Computed values

At the r2SCAN level, Sc3Sb2Se (C2/m) shows a calculated band gap of 0.0 eV.
According to HSE06, half-Heusler ScAuSn (F-43m) has a calculated band gap of 0.3 eV.
According to HSE06, K3TaO4 (Fmm2) has a calculated band gap of 5.4 eV.
At the HSE06 level, Cu2AlBSe4 (I-4) shows a calculated band gap of 2.6 eV.
At the HSE06 level, ZnTiNb2O8 (C2/c) shows a calculated band gap of 4.5 eV.
According to DD-r2SCANH with spin-orbit coupling, Mg3Te2Se (Cc) has a calculated band gap of 3.8 eV.
At the G0W0 with spin-orbit coupling level, HfMo2O8 (P-3m1) shows a calculated band gap of 5.5 eV.
According to evGW0, InP has a calculated band gap of 1.5 eV. In the lab, it shows a band gap of 1.35 eV (cubic (-43m)).
According to HSE06, Ca3Ga2O6 (I4/mmm) has a calculated band gap of 3.3 eV.
According to HSE06, Ba4Nd4Zn3PtO15 (P63mc) (remark: 4f levels left out) has a calculated band gap of 4.3 eV.
At the HSE06 level, CoInF6 (R-3) shows a calculated band gap of 4.0 eV.
According to HSE06, BiNbO4 (Pnna) has a calculated band gap of 4.4 eV. In the lab, it shows a band gap of 3.08 eV (powder, diffuse reflectance).
At the HSE06 level, BaAg2O2 (I41/amd) shows a calculated band gap of 3.1 eV.
According to HSE06, Hg2CdTeSe2 (Cmc21) has a calculated band gap of 0.5 eV.
At the r2SCANh level, KMgBO3 (P213) shows a calculated band gap of 6.0 eV.
At the an optimally tuned hybrid with spin-orbit coupling level, SrSbF5 (Pbcm) shows a calculated band gap of 8.4 eV.
According to HSE06, Sb(TeO3)Cl (Pnma) has a calculated band gap of 4.5 eV.
According to HSE06, wurtzite SiC has a calculated band gap of 3.2 eV. When it is measured, the band gap is 3.33 eV (2H, indirect).
At the HSE06 level, Mg2CdZn2Te5 (C2) shows a calculated band gap of 2.4 eV.
According to r2SCAN+U, Ba2SrY2Cu2PtO10 (C2/m) has a calculated band gap of 1.9 eV.
According to HSE06, SiAs2Te4 (R-3m) has a calculated band gap of 0.0 eV.
According to DD-r2SCANH with spin-orbit coupling, monoclinic ZnMoO4 has a calculated band gap of 4.0 eV. When ZnMoO4 (P2/c) is measured, the optical gap is 3.17 eV (at an unstated temperature, by optical absorption, on a powder of microcrystals).
At the HSE06 level, CsGaS3 (P21/c) shows a calculated band gap of 3.6 eV. Measurements on it find a band gap of 2.78 eV (powder, optical absorption edge).
At the an optimally tuned hybrid with spin-orbit coupling level, monoclinic Cu2GeS3 shows a calculated band gap of 1.2 eV. Experimentally, it has a band gap of 1.65 eV (powder, 295 K, quantum-efficiency edge).